Simulation summary

Mg3SSeTe [Imm2] | MACE-MPA-0 (machine-learned potential) | average volume per atom 28.1 A^3/atom
IST [Immm, #71], at a pressure of 0.5 GPa | r²SCAN (remark: without LO-TO splitting) | highest Γ-point phonon frequency 129 cm⁻¹
Hf2Mg2AsP3 [Pm, #6] | r²SCAN | calculated E_g 0.00 eV
calcium scandium tin oxide (CaSc2SnO6) [R3, #146] | MACE-MPA-0 (machine-learned potential) | average volume per atom 12.9 A^3/atom
ZrV5W2 [I4/mmm] | r²SCAN | electrical resistivity at 300 K 30.1 μΩ·cm
lithium disulfide [P-6m2, #187] | PET-MAD-S 1.6 (machine-learned potential) | average volume per atom 17.0 A^3/atom
Sn3TaS5Se3 [Pm, #6], in the VSn3S5Se3 lattice | GGA-PBEsol | calculated E_g 0.00 eV
yttrium titanium boride (YTiB4) [Pmmm, #47] | HSE06 | calculated E_g 0.00 eV
Pb2Cd2SeS3 [C2, #5] | GGA-PBEsol (remark: doubtful: the gap is so narrow that the bands may be inverted) | directional harmonic mean hole mass ⟨1/m_h*⟩⁻¹ 0.330 m0
InCuSiTe4 [I-4, #82] | B3LYP | calculated E_g 2.00 eV
Fe2Ni2Ga intermetallic [R-3m, #166] | GGA-PBEsol | lowest optical phonon frequency at Γ (imaginary shown as negative) 172.6 cm⁻¹
zinc-blende SiGe [F-43m], at 4.5 GPa | GGA-PBEsol (remark: without LO-TO splitting) | highest Γ-point phonon frequency 427 cm⁻¹; vs measured: Si0.5Ge0.5 (diamond-type random alloy, Fd-3m): highest zone-centre phonon = 490 cm⁻¹ (film, 300 K, Raman scattering)
Y3HfAl8 [P3m1] | MACE-MPA-0 (machine-learned potential) | lowest optical phonon frequency at Γ (imaginary shown as negative) 82.41 cm⁻¹
cadmium zinc selenide (CdZn3Se4) [P-4m2, #115], (110) plane strained biaxially by -0.75% | CHGNet 0.3.0 (machine-learned potential) (remark: without LO-TO splitting) | highest Γ-point phonon frequency 194 cm⁻¹
beta-HfBaP2O8 | SevenNet-0+D3(BJ) (machine-learned potential) | bulk modulus K 70 GPa
scheelite-type hafnium silicate [I41/a, #88], (110) plane strained biaxially by +1.2% | GGA-PBEsol | static dielectric constant 15.2; vs measured: unstrained HfSiO4 (amorphous): static permittivity = 11
tantalum niobium silicide (Ta5NbSi2) [P-4m2, #115] | GGA-PBEsol | formation enthalpy -0.33 eV per atom
LuHfSbO6 [P312] | GGA-PBEsol | elastic modulus C33 174.7 GPa | elastic modulus C44 88.02 GPa | Poisson's ratio (Voigt–Reuss–Hill average) 0.290 | polycrystalline P-wave velocity 5.621 km/s | S-wave velocity of the polycrystalline material 3.059 km/s | elastic Debye temperature θ_D 434.2 K
scandium yttrium aluminum nitride (ScYAl2N4) [P2/m, #10] | TM | calculated direct gap E_g,dir 0.678 eV
barium palladium oxide (BaPdO3) [P63mc, #186], uniaxial [11-20] strain of -1.2% | r²SCAN+D3(BJ)-ATM+SOC | average volume per atom 14.8 A^3/atom
Zn2Cd3Se2Te3 [R3m, #160], (0001) plane strained biaxially by -1.5% | Stillinger-Weber (force field) | total energy per atom referenced to zero strain 3.824 meV atom⁻¹ | half-trace of the in-plane stress tensor (compression negative) -1.406 GPa
Al3P2As [I-4m2, #119], (001) plane strained biaxially by +2% | DD-RSH-CAM | calculated direct gap E_g,dir 2.639 eV
TiGeO4 [Cmmm, #65], uniaxial [001] strain of -1.5% | GGA-PBEsol | lowest optical phonon frequency at Γ (imaginary shown as negative) 127.6 cm⁻¹ | mean κ_lat (T = 300 K) 21.45 W m-1 K-1 | isotopically pure lattice thermal conductivity κ_pure at room temperature, averaged over x, y and z 21.86 W m-1 K-1
Pd2Ni4ZnCd5 intermetallic [I4/mmm, #139] | r²SCAN-L | average volume per atom 15.3 A^3/atom